Calculated properties

[r2SCAN] LiBH4 phase III: bulk modulus = 18 GPa [measured: LiBH4 (Pnma): bulk modulus 14.5 GPa]
[r2SCAN+rVV10] K3La2YS6 (C2/m): effective mass of electrons = 0.67 m₀
[r2SCAN] Cr6GaGe (Pm-3): bulk modulus = 84 GPa
[r2SCAN+rVV10 shifted to the HSE06 gap] C5H10ErNO8 (P21): refractive index n (λ → ∞) = 1.62, ε_inf = 2.64, index of refraction at 589 nm = 1.64, long-wavelength birefringence = 0.043, optical birefringence at 589 nm = 0.046, constringence = 58
[r2SCAN+rVV10] LaY3Te6 (P21/m): effective mass of electrons = 0.78 m₀
[r2SCAN] Ba2Ag4Au3In (P-4m2): E_form = -0.39 eV per atom
[r2SCAN] Zr2PdZn16 (R3m): λ_dip (reflectance) = 530 nm, minimum reflectance of the dip = 48 %
[r2SCAN] CaYAl3O7 (Cmm2): conduction-band density-of-states effective mass = 0.50 m₀, N_c at 300 K = 8.9e+18 per cm³, gap to the next-higher conduction band = 0.91 eV, hole effective mass m_h* = 6.5 m₀, valence-band density-of-states effective mass = 8.3 m₀, valence band effective density of states N_v at 300 K = 6e+20 per cm³
[r2SCAN+rVV10] Na3NbSe4 (P-43m): conduction-band density-of-states effective mass = 4.1 m₀, N_c at 300 K = 2e+20 per cm³, gap to the next-higher conduction band = 0.00 eV, hole effective mass m_h* = 4.4 m₀, valence-band density-of-states effective mass = 8.1 m₀, valence band effective density of states N_v at 300 K = 5.8e+20 per cm³
[r2SCAN+rVV10] SrLa4Y3Te8 (R-3m): spectral width of the indefinite-permittivity range = 0.00 eV, average interband ε₂ between 800 and 2500 nm = 3.4
[r2SCAN+rVV10] rock-salt YSb (Fm-3m) (remark: metallic, and in good metals electrons carry most of the heat): electronic part of the thermal conductivity (WF law, r2SCAN, 300 K) = 30 W/m·K, B/G ratio = 1.60, longitudinal elastic wave velocity (v_l) = 4.52 km s⁻¹, transverse wave speed c_T = 2.64 km s⁻¹, v_m = 2.93 km s⁻¹, Debye temperature T_D = 282 K, glass limit of κ_lat = 0.57 W/m·K
[r2SCAN+rVV10] Cs2ZrP2 (Ibam): shortest Zr–P bond length = 2.54 Å, shortest Cs–P bond length = 3.57 Å
[r2SCAN] Y6Pd2Al (Immm): small-sphere absorption in water over the 400–700 nm range = 22 μm²/μm³, small-sphere absorption in water over the 700–1350 nm range = 5.5 μm²/μm³
[r2SCAN] ZrTa2Sn (Cmcm): E_form = -0.27 eV per atom
[r2SCAN shifted to the HSE06 gap] YAc(AsO4)2 (I-4): threshold energy for direct absorption of 1 per micrometer = 5.98 eV, theoretical onset energy in excess of the band gap E_g = 0.11 eV, threshold energy for direct absorption of 10 per micrometer = 6.60 eV, α_direct at λ = 589 nm = 0.00 per μm, photovoltaic efficiency limit of a 0.5 μm film from direct optical transitions = 0.0 %
[r2SCAN] YAu2GaAl (P4/nmm): interband imaginary permittivity ε″ at 0.5 eV = 61, interband imaginary permittivity ε″ at 0.75 eV = 32, interband imaginary permittivity ε″ at 1 eV = 27, interband imaginary permittivity ε″ at 1.25 eV = 25, interband imaginary permittivity ε″ at 1.5 eV = 21, interband imaginary permittivity ε″ at 2 eV = 14